DFT results

Task: estimate the revPBE+D3(BJ) result for Bi1 Na4 Sb3 Se8 (R-3m, no. 166) (remark: doubtful: it includes the strain energy of another functional's geometry).
Answer: NaBiSe₂–NaSbSe₂ mixing energy (Fd-3m endmembers as reference) 0.738 meV per atom

Task: estimate the HSE06@PBE result for neutral Se_Te in a sheet of ordered GaTe₀.₅Se₀.₅ (36-atom simulation cell).
Answer: calculated largest gap near E_F 2.044 eV and calculated E_gap (HOMO-LUMO) 2.044 eV

Task: estimate the MACE-MPA-0 (machine-learned potential) result for Pt₂Ni₂Cd₃Sn₃ intermetallic (Pm, no. 6).
Answer: Hill shear modulus 28.41 GPa, E_Hill 76.73 GPa, Voigt-Reuss-Hill Poisson ratio ν_VRH 0.350, isotropic aggregate V_P 3.475 km s⁻¹, transverse wave speed c_T in a polycrystalline solid 1.669 km s⁻¹ and elastic Debye temperature θ_D 207.4 K

Q: What does PBEsol give for Al1 B1 P4 Sc2 (Cm, no. 8)?
A: The V/N is 18.7 Å^3/atom.

Q: What does PBEsol give for P_S in O1 Pa1 S1 (F-43m, no. 216) (1 out of 8)?
A: The substitution energy is 1.45 eV.

Q: What does LDA give for Al1 As1 B1 Sb1 (Cm, no. 8)?
A: The V/N is 20.5 Å^3/atom.

Task: estimate the PBEsol result for neutral V_B in CoNiB (cobalt nickel boride) (Fmmm, no. 69) (24-atom supercell at -2.4% (100) epitaxial strain ({001} in tetragonal indexing), pure-element chemical potentials).
Answer: E_f 1.61 eV

Q: What does PBE+D3(BJ) give for a sheet of NbMoS4 (Pmma) (2 layers)?
A: The energy of cleavage is 0.58 J/m2.

Task: estimate the r²SCAN result for Te substituting for Br in KBr (Pm-3m) (1 in 16).
Answer: calculated largest gap near E_F 3.588 eV and calculated E_gap (HOMO-LUMO) 0.000 eV
In the lab, undoped KBr (rock salt, Fm-3m) shows a band gap of 7.4 eV (mostly low-temperature values).

Task: estimate the PBEsol result for a (010) slab of ordered CsO₃Br₀.₅Cl₀.₅ (Cm, no. 8) (film thickness 6.4 Å).
Answer: mean nearest-neighbor separation 1.882 Å, separation of the film's two opposite outermost atomic planes 5.341 Å and min. internuclear distance 1.490 Å

Q: What does optB86b-vdW give for a (100) slab of beta-Sn (I4₁/amd, no. 141) (film thickness 11.7 Å)?
A: The density of states N(E) averaged over approximately E_F ± 0.2 eV is 0.516 states/eV per atom.

Q: What does LDA give for a nanosheet of In₂GaSe₃ (indium gallium selenide)?
A: The E_vac − E_VBM is 5.88 eV.

Q: What does PBEsol+D3(BJ) give for As2 C2 Te1 (P-3m1, no. 164)?
A: The V/N is 15.4 Å^3/atom.

Q: What does PBEsol give for Ta5As4 (I4/m)?
A: The unit-cell parameter a is 9.787 Å, the c-axis lattice parameter is 3.390 Å, the crystallographic density D_x is 12.32 g cm⁻³, the mean nearest-neighbor separation is 2.637 Å and the average distance d_avg from As to the 6 nearest atoms is 2.675 Å.
In experiments on it, a = 9.797, c = 3.43 Å (diffraction).

Task: estimate the PBE+rVV10L result for a sheet of ReSTe (P63mc) (1 layer).
Answer: energy of cleavage 0.40 J/m2

Q: What does r²SCAN give for the (11-20) surface of HfZrCO (R3m) (9.7 Å film)?
A: The electron work function is 3.02 eV.